First-principles data

| compound | space group | case | measured | functional | remark | result |
|---|---|---|---|---|---|---|
| monazite-type LaCrO4 | - | Cl at the O position (site 1 of 4), 1/16 substitution | - | HSE12 | doubtful | calculated largest Eg near the Fermi energy 2.732 eV |
| triclinic Ga14Se7Bi2Te12 | P1 | far configuration | - | GGA-PBEsol | - | calculated largest Eg near the Fermi energy 0.645 eV; calculated energy gap between occupied and unoccupied states 0.000 eV |
| monoclinic K3BP2 | C2/c | - | - | HSE06 hybrid DFT | - | calculated largest Eg near the Fermi energy 2.354 eV; calculated energy gap between occupied and unoccupied states 2.354 eV |
| trigonal Cs3ClBr2 | P-3m1 | neutral missing Cs atom (next to 3 Br and 3 Cl), 24-atom host supercell | - | HSE06 hybrid DFT | doubtful: the k-mesh, or the interpolation on it, may be too coarse | calculated largest Eg near the Fermi energy 5.502 eV |
| hexagonal Sr4OCl6 | P63mc | Pb at the Sr position (10-fold site), 1/16 substitution | - | DD-RSH-CAM | - | calculated largest Eg near the Fermi energy 6.889 eV; calculated energy gap between occupied and unoccupied states 6.889 eV |
| GaAl2Sb3 | P2 | neutral Ga-on-Sb antisite (next to 3 Al and 1 Ga), 24-atom cell | - | DFT-LDA | - | calculated largest Eg near the Fermi energy 0.338 eV; calculated energy gap between occupied and unoccupied states 0.000 eV |
| rhombohedral Zn2BiSbO6 | R-3 | - | - | DFT-LDA | - | calculated largest Eg near the Fermi energy 2.183 eV; calculated energy gap between occupied and unoccupied states 2.183 eV |
| trigonal Zn4STe3 | P3m1 | Ga at the Zn position (site 4 of 4), 1/16 substitution | - | HSE06 hybrid DFT | doubtful | calculated largest Eg near the Fermi energy 1.172 eV |
| monoclinic magnesium cadmium zinc oxide (MgCd2Zn5O8) | Pm | neutral missing O atom (site 3 of 8), 32-atom host supercell | - | HSE06 hybrid DFT | - | calculated largest Eg near the Fermi energy 2.122 eV; calculated energy gap between occupied and unoccupied states 2.122 eV |
| monoclinic RbH4VO2F4 | C2/c | - | - | GGA-PBEsol | - | calculated largest Eg near the Fermi energy 3.763 eV; calculated energy gap between occupied and unoccupied states 0.227 eV |
| chalcopyrite CdGeP2 | I-42d | Pb at the Cd position, 1/10 substitution | undoped CdGeP2 (chalcopyrite, I-42d): band gap 1.8 eV (298 K) | HSE12s | - | calculated largest Eg near the Fermi energy 0.808 eV; calculated energy gap between occupied and unoccupied states 0.808 eV |
| SrHgO2 | R-3m | In substituting for Hg, 1 in 7 | - | HSE06 hybrid DFT | - | calculated largest Eg near the Fermi energy 1.866 eV; calculated energy gap between occupied and unoccupied states 0.976 eV; total magnetic moment per cell 1 μ_B; maximum spin magnetic moment on a single atom 0.207 μ_B |
| monoclinic Ga6As5Sb | Pm | In at the Ga position (site 2 of 6), 1/24 substitution | - | DD-PBE0 | - | calculated largest Eg near the Fermi energy 0.375 eV; calculated energy gap between occupied and unoccupied states 0.375 eV |
| KMgSbCl6 | P312 | - | - | HSEsol | - | calculated largest Eg near the Fermi energy 4.244 eV; calculated energy gap between occupied and unoccupied states 4.244 eV |
| orthorhombic potassium copper hafnium sulfide (KCuHfS3) | Cmcm | Nb at the Hf position, 1/6 substitution | KCuHfS3 (Cmcm): optical gap 1.7 eV (roughly, at an unstated temperature, by diffuse reflectance, on a powder) | HSE06 hybrid DFT | - | calculated largest Eg near the Fermi energy 1.295 eV; calculated energy gap between occupied and unoccupied states 1.295 eV; total magnetic moment per cell 1 μ_B; maximum spin magnetic moment on a single atom 0.723 μ_B |
| BiSeBr | - | neutral Br vacancy in a sheet, 36-atom cell | - | sX-LDA | - | calculated largest Eg near the Fermi energy 1.210 eV; calculated energy gap between occupied and unoccupied states 0.309 eV; total magnetic moment per cell 1 μ_B |
| orthorhombic magnesium cadmium zinc telluride (MgCd4Zn2Te7) | Imm2 | neutral Te self-interstitial, 28-atom host supercell | - | HSE06 hybrid DFT | - | calculated largest Eg near the Fermi energy 1.169 eV; calculated energy gap between occupied and unoccupied states 1.169 eV |
| tetragonal GeSe2 | I-42d | Zn at the Ge position, 1/10 substitution | undoped GeSe2 (amorphous, glass): optical gap 2.24 eV (approximate) | HSE06 hybrid DFT | - | calculated largest Eg near the Fermi energy 2.031 eV; calculated energy gap between occupied and unoccupied states 0.000 eV; total magnetic moment per cell 2 μ_B; maximum spin magnetic moment on a single atom 0.243 μ_B |
| monoclinic rubidium thorium tin sulfide (Rb2ThSnS4) | P2/m | Sr at the Rb position (site 2 of 2), 1/8 substitution | - | HSE06 hybrid DFT | doubtful: the run may have ended in a false, metastable or unconverged electronic or spin state | calculated largest Eg near the Fermi energy 1.489 eV; total magnetic moment per cell 0.000 μ_B; maximum spin magnetic moment on a single atom 0.000 μ_B |
| tetragonal magnesium cadmium zinc telluride (MgCdZn2Te4) | I-4 | Ag at the Zn position (site 1 of 2), 1/8 substitution | - | GGA-PBEsol | - | calculated largest Eg near the Fermi energy 1.173 eV; calculated energy gap between occupied and unoccupied states 0.000 eV |
| orthorhombic AgCu2PS4 | Pmn21 | Br at the S position (site 1 of 3), 1/16 substitution | - | B1WC | doubtful | calculated largest Eg near the Fermi energy 0.948 eV |
| α-B | R-3m | Co substituting for B (7-fold site), 1 in 48 | undoped B (phase not stated): band gap 1.55 eV (298 K) | HSE06 hybrid DFT | - | calculated largest Eg near the Fermi energy 1.729 eV; calculated energy gap between occupied and unoccupied states 1.729 eV |
| K3WO3F3 | R3 | - | K3WO3F3 (phase not stated): band gap 4.3 eV (single crystal, inter-band transition energy) | DD-r2SCANH | - | calculated largest Eg near the Fermi energy 8.858 eV; calculated energy gap between occupied and unoccupied states 8.858 eV |
| Hf3S4Se2 | - | Y substituting for Hf in a sheet, 1 in 12 | - | GGA-PBEsol | - | calculated largest Eg near the Fermi energy 0.873 eV; calculated energy gap between occupied and unoccupied states 0.000 eV |
| hexagonal Ca2NCl | P63/mmc | - | - | HSE06 hybrid DFT | - | calculated largest Eg near the Fermi energy 3.636 eV; calculated energy gap between occupied and unoccupied states 3.636 eV |
| tetragonal Rb2AgCuBr4Cl2 | I4/mmm | neutral Cu-on-Ag antisite defect, 40-atom host supercell | - | TASK | - | calculated largest Eg near the Fermi energy 3.386 eV; calculated energy gap between occupied and unoccupied states 0.000 eV |
| orthorhombic tantalum vanadium oxide (TaVO5) | Pnma | Cd at the vanadium position, 1/4 substitution | - | PBE0 | - | calculated largest Eg near the Fermi energy 2.760 eV; calculated energy gap between occupied and unoccupied states 2.760 eV; total magnetic moment per cell 3 μ_B; maximum spin magnetic moment on a single atom 1.125 μ_B |
| monoclinic Mg4Cu8Si4S4SbTe11 | Cm | - | - | r2SCAN meta-GGA | - | calculated largest Eg near the Fermi energy 1.103 eV; calculated energy gap between occupied and unoccupied states 0.000 eV |
| ferroelectric LiNbO3 | R3c | Te at the Nb position, x_Te = 25% | undoped LiNbO3 (R3c): band gap 4.0 eV (approximate) | HSE06 hybrid DFT | - | calculated largest Eg near the Fermi energy 2.478 eV; calculated energy gap between occupied and unoccupied states 0.673 eV; maximum spin magnetic moment on a single atom 0.160 μ_B |
| tetragonal Rb2NiBr4Cl2 | I4/mmm | Pt at the Ni position, 1/4 substitution | - | ωB97X | - | calculated largest Eg near the Fermi energy 5.154 eV; calculated energy gap between occupied and unoccupied states 5.154 eV |
| cubic magnesium thallium fluoride (MgTlF3) | Pm-3m | Zn at the Tl position, 1/8 substitution | - | HSE06 hybrid DFT | - | calculated largest Eg near the Fermi energy 2.263 eV; calculated energy gap between occupied and unoccupied states 1.837 eV; total magnetic moment per cell 1 μ_B; maximum spin magnetic moment on a single atom 0.349 μ_B |
| monoclinic HfSn3S5Se3 | Pm | - | - | HSE06+D3(BJ) | - | calculated largest Eg near the Fermi energy 1.062 eV; calculated energy gap between occupied and unoccupied states 1.062 eV |